Simulation summary

TaPd2 (space group Immm) by r2SCAN meta-GGA → density 14.03 g/cm³, energy above competing phases -11 meV/atom, cohesive energy 5.84 eV/atom, states at Fermi level 0.57 per eV per atom
RbGa3S5 (space group I212121) by r2SCAN meta-GGA → volume 24 Å³ per atom
FeLu3O6 (space group Amm2) by HSE06 hybrid DFT → calculated band gap 3.8 eV
TiZr2O3 (space group P-62m) by DFT (PBE) → density 6.24 g/cm³, energy above competing phases 33 meV/atom, cohesive energy 7.10 eV/atom, states at Fermi level 0.06 per eV per atom
Li3Nb6O11 (space group P-3m1) by r2SCAN meta-GGA → net moment 0.1 μB per atom
VLiSiO5 (space group P21/m) by the RPA on the volume (on PBEsol's orbitals) → volume by the RPA 11.30 Å³ per atom
OsK3O5 (space group P3121) by r2SCAN meta-GGA → density 4.00 g/cm³, energy above competing phases 20 meV/atom, cohesive energy 4.34 eV/atom
CsCuSe (space group Cmcm) by DFT (PBE) → energy of formation -0.7 eV per atom
FeLaSi (space group P4/nmm) by r2SCAN meta-GGA → density 5.97 g/cm³, energy above competing phases 62 meV/atom, cohesive energy 4.90 eV/atom, states at Fermi level 0.74 per eV per atom
EuBa6S7 (space group R-3) by DFT (PBE) → volume 32 Å³ per atom
TaOI2 (space group C2/m) by r²SCAN+D4 → calculated band gap 1.1 eV
CdLiI3 (space group Pm) by HSE06 hybrid DFT → calculated least direct gap 3.22 eV
Cs2AgBiF6 (space group Fm-3m) by HSE06 hybrid DFT → energy of formation -2.4 eV per atom
RbCaHfF7 (space group Cmcm) by HSE06 hybrid DFT → net moment 0.0 μB per atom
KAgPdBr6 (space group R3) by r²SCAN+rVV10 → energy of formation -0.7 eV per atom
NeLaOBr (space group P4/nmm) by HSE06 hybrid DFT → calculated band gap 5.7 eV
β-KSiH3 by r2SCAN meta-GGA → energy of formation -0.2 eV per atom
FeMgKH7 (space group R3) by DFT (PBE) → calculated band gap 1.7 eV
ZnFe2TcO6 (space group R3) by r2SCAN meta-GGA → volume 10 Å³ per atom
vacancy-ordered double perovskite PdRb2Cl6 by r²SCAN+rVV10 → density 3.46 g/cm³, energy above competing phases -83 meV/atom, cohesive energy 3.03 eV/atom
RbCl3 (space group Pa-3) by r2SCAN meta-GGA → density 2.41 g/cm³, energy above competing phases 13 meV/atom, cohesive energy 2.37 eV/atom
Co3O4 (space group I222) by r²SCAN+U → largest atomic moment 2.72 μB, magnetisation 0.00 T [experiment: Co3O4 (normal spinel, Fd-3m): ordered moment = 3.02 μB (for Co)]
LiFe2O2(BO3) (space group P2/m) by r²SCAN+U → density 4.12 g/cm³, energy above competing phases 41 meV/atom
Sc3As2 (space group P4/mbm) by DFT (PBE) → density 4.76 g/cm³, energy above competing phases 33 meV/atom, cohesive energy 4.80 eV/atom, states at Fermi level 0.92 per eV per atom
WCrO4 (space group Immm) by r2SCAN meta-GGA → net moment 0.0 μB per atom
ZnYCsTe3 (space group Cmcm) by HSE06 under pressure (with r²SCAN+rVV10's cells and pressures) → least direct HSE06 gap's slope with the logarithm of the volume 1.14 eV
WMnNaBr6 (space group P312) by r²SCAN+U → energy of formation -1.1 eV per atom
NiNb2C2 (space group I4/mmm) by r2SCAN meta-GGA → volume 11 Å³ per atom
HoKRb2F6 (space group Fm-3m) by r2SCAN meta-GGA (remark: 4f levels left out) → calculated band gap 7.0 eV
BiLaO2Te (space group P3m1) by HSE06 hybrid DFT → calculated band gap 2.1 eV
InAu2Dy (space group Fm-3m) by DFT (PBE) → energy of formation -0.7 eV per atom
MoHgLiO4 (space group P-1) by r2SCAN meta-GGA → volume 16 Å³ per atom